{"compound": "MnSnVCl₆", "space_group": "No. 163", "method": "r²SCAN + SOC", "vanadium orbital moment m_orb for S ∥ c [Bohr magnetons]": -0.027, "orbital moment μL of V with magnetisation parallel to [1 1̄ 0] [Bohr magnetons]": -0.027}
{"compound": "TiPdPtCu", "space_group": "No. 216", "method": "r2SCAN", "shortest Pd–Cu bond length [Å]": 2.65, "shortest Ti–Pd bond length [Å]": 2.65, "shortest Ti–Pt bond length [Å]": 2.65}
{"compound": "Sr₂Pd₆InGe", "space_group": "No. 12", "method": "r2SCAN", "N_4d(EF) of Sr in states/(eV·Sr atom)": 0.16, "N_4d(EF) of Pd in states/(eV·Pd atom)": 0.17, "N_5s(EF) of In in states/(eV·In atom)": 0.039, "N_5p(EF) of In in states/(eV·In atom)": 0.43, "N_4s(EF) of Ge in states/(eV·Ge atom)": 0.038, "N_4p(EF) of Ge in states/(eV·Ge atom)": 0.48}
{"compound": "K₂UPuN₄", "space_group": "No. 10", "method": "HSE06", "theoretical electronic band gap [eV]": 1.8}
{"compound": "Ca₂GaAlO₅", "space_group": "No. 46", "method": "r2SCAN", "electron band mass [m0]": 0.47}
{"compound": "PbLa3I3", "space_group": "I4132", "method": "r²SCAN+rVV10", "average volume per atom [Å3/atom]": 39, "measured": "volume = 37.55 Å³/atom (293 K, diffraction)"}
{"compound": "LaYBi", "space_group": "No. 139", "method": "r²SCAN+rVV10", "bulk resistivity times mean free path along the axis where the product is largest [×10⁻¹⁶ Ω m²]": 49.3, "degree of transport spin polarisation [%]": 8}
{"compound": "HfTa₂Se₆", "space_group": "No. 12", "method": "r²SCAN+rVV10", "unscreened plasma energy of the conduction electrons [eV]": 3.22, "smallest principal Drude plasma energy ħω_p [eV]": 1.11, "lowest plasmon energy [eV]": 20.40, "−Re(ε)/Im(ε) at a wavelength of 633 nm": 0.04, "solar absorptance αs (opaque) [%]": 59, "visible transmittance T_vis at a film thickness of 10 nm [%]": 54}